[rVV10] hafnium ditelluride (P63mc), at 6 GPa: atomic volume = 27.7 Å^3/atom
[LDA] intermetallic ScTi (P-3m1), 4 + 4 superlattice (remark: doubtful): atomic volume = 19.0 Å^3/atom
[rSCAN] GaB2NSb2 (P3m1): atomic volume = 16.3 Å^3/atom
[r²SCAN+D3(BJ)] Na2AgAsSe4 (I-4): atomic volume = 25.6 Å^3/atom
[PBEsol] Cd3SbBrCl2 (Pm): atomic volume = 33.1 Å^3/atom
[HISS] B2 CoGa (Pm-3m): atomic volume = 11.2 Å^3/atom; vs measured: volume 11.98 Å³/atom (diffraction)
[LDA] ordered AlAs0.2Sb0.8 (R3m), +1% uniaxial strain along [1-100]: atomic volume = 27.6 Å^3/atom
[PBEsol] zirconium silver arsenide Zr2AgAs4 (P-4m2): atomic volume = 19.2 Å^3/atom
[N12] vanadium tantalum phosphide VTaP2 (Pmc21): atomic volume = 13.8 Å^3/atom
[SCAN+rVV10] Cd2SbI (I-42d): atomic volume = 36.8 Å^3/atom
[r²SCAN+D3(BJ)] Ti3ZnN2 (P63/mmc): atomic volume = 11.7 Å^3/atom
[HISS] lanthanum ruthenium germanide LaRuGe (P4/nmm): atomic volume = 22.1 Å^3/atom